Calculated properties

InCuBeSe3 (space group Cm, No. 8) / r²SCAN / avg. NN distance at the In site (4 neighbors) 2.603 angstrom
AgSbSe (space group Pnma, No. 62) / PET-OMAD-S (machine-learned potential) / lowest zone-centre optic mode frequency (negative when imaginary) 12.87 cm⁻¹
Cu6Pt3NiCo2 (space group C2/m, No. 12) / r2SCAN+rVV10 / density of states within about 0.4 eV of the Fermi energy 0.571 states/eV per atom / spin polarization near the Fermi level -43.85 % / maximum local spin moment 2.043 Bohr magnetons
Cs2K2Cd4AsP3 (space group Cm) / CAM-B3LYP / calculated smallest direct gap 3.075 eV
NiPtO3 (space group R-3) / vdW-DF2 (remark: doubtful: it includes the strain energy of another functional's geometry) / enthalpy of formation -0.80 eV atom⁻¹
Rb4SeSO6 (space group P3m1, No. 156) / GGA-PBEsol / calculated VBM–CBM gap 4.18 eV
InPd3 (space group Pm-3m, No. 221), biaxial ε∥ = +1.5%, (111) plane / MACE-MPA-0 (machine-learned potential) (remark: without LO-TO splitting) / highest Γ-point phonon frequency 165 cm⁻¹
NiAu2Zn3 (space group P4/mmm) / r²SCAN / lowest zone-centre optic mode frequency (negative when imaginary) 50.50 cm⁻¹
Hf2BiNaO6 (space group Imm2, No. 44), -1% [001] uniaxial strain / r²SCAN / lowest zone-centre optic mode frequency (negative when imaginary) 32.29 cm⁻¹
Ru5Mo3 (space group P-6m2, No. 187) / GGA-PBEsol / enthalpy of formation 0.05 eV atom⁻¹
silver tetracyanoborate (space group P-43m, No. 215) / r²SCAN / lattice parameter a 5.744 angstrom / mass per unit volume 1.952 g cm⁻³ / average nearest-neighbour interatomic distance 1.303 angstrom [observed: a = 5.732 Å (single crystal, single-crystal X-ray diffraction), density = 1.964 g/cm³ (cubic, X-ray density)]
Au2CrO2 (space group P-3m1), on the lattice of Ag2CrO2 / r²SCAN / average nearest-neighbour interatomic distance 2.070 angstrom / mean first-shell distance at the Au site 2.234 angstrom